Computed values

At the DFT (r2SCAN) level, CoFeRh₄ in Pmmm shows a lattice constant a of 3.830 Å, a lattice constant b of 3.832 Å and a lattice constant c of 10.78 Å.

At the DFT (PBEsol) level, W substituting for Pu in PuSb in Fm-3m (25% W) shows a lattice constant a of 5.957 Å, a mean distance from the doped site to its 6 nearest neighbours of 2.978 Å and a change in volume per atom of -9.386 %.

According to DFT (PBEsol), L12 FePt₃ (remark: not the ground state) has a lattice constant a of 3.856 Å. In the lab, it shows a = 3.858 Å (AuCu3 I type (L1_2)).

According to DFT (r2SCAN), Cs on the Ba site (9-fold site) in Ba₃O₉Pt₂Sr in P3̄m1 (substitution level 1/6) has a lattice constant a of 5.907 Å, a lattice constant c of 7.482 Å, a mean distance from the doped site to its 9 nearest neighbours of 3.037 Å and a change in volume per atom of 0.948 %.

According to DFT (r2SCAN), Nb on the Hf site in AlCuHfRh in F4̄3m (substitution level 1/8) has a lattice constant a of 6.216 Å, a mean distance from the doped site to its 8 nearest neighbours of 2.653 Å and a change in volume per atom of -0.487 %.

At the DFT (r2SCAN) level, Hg on the In site (next to 5 In and 6 Pd) in InPd in C2/m (substitution level 1/15) shows a lattice constant a of 13.16 Å, a lattice constant b of 4.425 Å, a lattice constant c of 7.600 Å, a mean distance from the doped site to its 11 nearest neighbours of 3.028 Å and a change in volume per atom of 0.086 %.

According to DFT (r2SCAN), BaPdIn in C2/m has a lattice constant a of 12.63 Å, a lattice constant b of 4.737 Å, a lattice constant c of 5.977 Å, a density of 6.761 g/cm³, a mean distance to the nearest neighbour of 2.825 Å and a β of the conventional cell of 100.0 °.

At the hybrid DFT (HSE06) level, MgS₂SeZn₂ in Imm2 shows a lattice constant a of 3.943 Å, a lattice constant b of 3.961 Å, a lattice constant c of 16.84 Å, a density of 3.764 g/cm³, a mean distance to the nearest neighbour of 2.397 Å and a shortest distance between two atoms of 2.370 Å.

At the DFT (r2SCAN) level, Ag₃Au₂Y₃ in P6̄2m shows a lattice constant a of 7.469 Å, a lattice constant c of 3.749 Å, a density of 9.025 g/cm³, a mean distance to the nearest neighbour of 2.940 Å and a shortest distance between two atoms of 2.912 Å.

According to DFT (r2SCAN), Zr on the Bi site in rhombohedral double perovskite Ba₂BiO₆Sb (substitution level 1/4) has a lattice constant a of 6.048 Å, a lattice constant c of 14.72 Å, a mean distance from the doped site to its 6 nearest neighbours of 2.134 Å and a change in volume per atom of -1.115 %.

At the DFT (r2SCAN) level, Bi₂ILuO₄ in P4/mmm shows a lattice constant a of 3.887 Å and a lattice constant c of 9.658 Å. Experiment gives it a = 3.872, c = 9.546 Å (diffraction).

At the DFT (r2SCAN) level, Zn on the Ni site (site 1 of 6) in AlCu₇Ni₆ in Amm2 (8.33% Zn-doped) shows a lattice constant a of 4.120 Å, a lattice constant b of 2.544 Å, a lattice constant c of 30.06 Å, a mean distance from the doped site to its 12 nearest neighbours of 2.547 Å and a change in volume per atom of 1.075 %.

According to hybrid DFT (HSE06), Bi on the Se site in Ag₂BeSe₄Sn in I4̄ (substitution level 1/16) has a lattice constant a of 6.023 Å, a lattice constant c of 11.05 Å, a mean distance from the doped site to its nearest neighbour of 2.508 Å and a change in volume per atom of 1.817 %.

At the DFT (PBEsol) level, Al substituting for In in Ba2InSbSe5 in P21 (16.7% Al) shows a lattice constant a of 4.261 Å, a lattice constant b of 12.99 Å, a lattice constant c of 9.671 Å, a mean distance from the doped site to its 4 nearest neighbours of 2.430 Å and a change in volume per atom of -0.439 %.

According to DFT (r2SCAN), AlInLa in Pnma has a lattice constant a of 7.641 Å, a lattice constant b of 4.648 Å and a lattice constant c of 8.844 Å.

According to DFT (r2SCAN), N on the O site (site 4 of 6) in CdO₃Zn₂ in Pm (16.7% N-doped) has a lattice constant a of 5.843 Å, a lattice constant b of 3.260 Å, a lattice constant c of 8.258 Å, a mean distance from the doped site to its 4 nearest neighbours of 2.048 Å and a change in volume per atom of -0.208 %.

At the DFT (r2SCAN) level, As on the S site in N₂STi₂ in P6₃/mmc (substitution level 1/6) shows a lattice constant a of 3.390 Å, a lattice constant c of 12.26 Å, a mean distance from the doped site to its 12 nearest neighbours of 2.852 Å and a change in volume per atom of 1.045 %.

According to hybrid DFT (HSE06), Cs on the Rb site in H₃O₂Rb in Cmc2₁ (substitution level 1/6) has a lattice constant a of 4.235 Å, a lattice constant b of 11.34 Å, a lattice constant c of 6.091 Å, a mean distance from the doped site to its 22 nearest neighbours of 3.232 Å and a change in volume per atom of 2.396 %.

At the DFT (r2SCAN) level, Sb on the Pb site in HgPbSSe in P3m1 (25% Sb-doped) shows a lattice constant a of 4.341 Å, a lattice constant c of 6.962 Å, a mean distance from the doped site to its 3 nearest neighbours of 2.546 Å and a change in volume per atom of -0.514 %.

According to DFT (r2SCAN), Zr substituting for Ca in CaMgNiGe2 in I-4m2 (1 in 5) has a lattice constant a of 4.050 Å, a lattice constant c of 10.95 Å, a mean distance from the doped site to its 16 nearest neighbours of 3.226 Å and a change in volume per atom of -2.851 %.

At the DFT (r2SCAN) level, Pt2GeSi2 in P-1 shows a lattice constant a of 3.629 Å, a lattice constant b of 5.992 Å and a lattice constant c of 7.872 Å.

At the DFT (r2SCAN) level, As₂BiLu₄Sb in P2/m shows a lattice constant a of 7.202 Å, a lattice constant b of 4.162 Å, a lattice constant c of 7.301 Å, a density of 9.487 g/cm³, a mean distance to the nearest neighbour of 2.912 Å and a β of the conventional cell of 109.2 °.

At the DFT (r2SCAN) level, Nb5MoC3N3 in P3m1 shows a lattice constant a of 3.002 Å and a lattice constant c of 16.53 Å.

According to DFT (r2SCAN), Zr on the Ta site in 211 MAX phase AlCTa₂ (25% Zr-doped) has a lattice constant a of 3.123 Å, a lattice constant c of 14.13 Å, a mean distance from the doped site to its 3 nearest neighbours of 2.271 Å and a change in volume per atom of 4.549 %.

According to DFT (PBEsol), B₆Co₂₃ in Fm3̄m has a lattice constant a of 10.28 Å. When it is measured, a = 10.462 Å (diffraction).

At the DFT (r2SCAN) level, CaHg2 in P6/mmm shows a lattice constant a of 4.924 Å, a lattice constant c of 3.615 Å, a density of 9.653 g/cm³, a mean distance to the nearest neighbour of 3.018 Å and a shortest distance between two atoms of 2.843 Å. As measured, it has a = 4.887, c = 3.573 Å (AlB2 type).

According to DFT (r2SCAN), Zr on the Nb site in AsNb₄Ni in P4/mcc (substitution level 1/16) has a lattice constant a of 6.247 Å, a lattice constant c of 5.066 Å, a mean distance from the doped site to its 5 nearest neighbours of 2.732 Å and a change in volume per atom of 1.003 %.

According to hybrid DFT (HSE06), AsP₃ in R3 has a lattice constant a of 7.866 Å, a lattice constant c of 4.525 Å, a density of 3.449 g/cm³, a mean distance to the nearest neighbour of 2.253 Å and a mean distance from As to its 3 nearest neighbours of 2.363 Å.

At the hybrid DFT (HSE06) level, O on the S site (site 3 of 3) in Cu₂S₃Si in Fdd2 (substitution level 1/12) shows a lattice constant a of 7.523 Å, a lattice constant b of 22.78 Å, a lattice constant c of 10.01 Å, a mean distance from the doped site to its 4 nearest neighbours of 2.347 Å and a change in volume per atom of 0.021 %.

According to DFT (r2SCAN), davemaoite (CaO₃Si) in Pm3̄m has a lattice constant a of 3.575 Å.

According to hybrid DFT (HSE06), AlCr₃Mn₂Se₈ in R3̄m has a lattice constant a of 7.576 Å, a lattice constant c of 18.43 Å, a density of 5.029 g/cm³, a mean distance to the nearest neighbour of 2.537 Å and a mean distance from Mn to its 4 nearest neighbours of 2.531 Å.

According to r2SCAN+D3(BJ), C on the Se site in Sb₂Se₂Te in R3̄m (substitution level 1/14) has a lattice constant a of 4.059 Å, a lattice constant c of 29.45 Å, a mean distance from the doped site to its 3 nearest neighbours of 2.150 Å and a change in volume per atom of -2.657 %.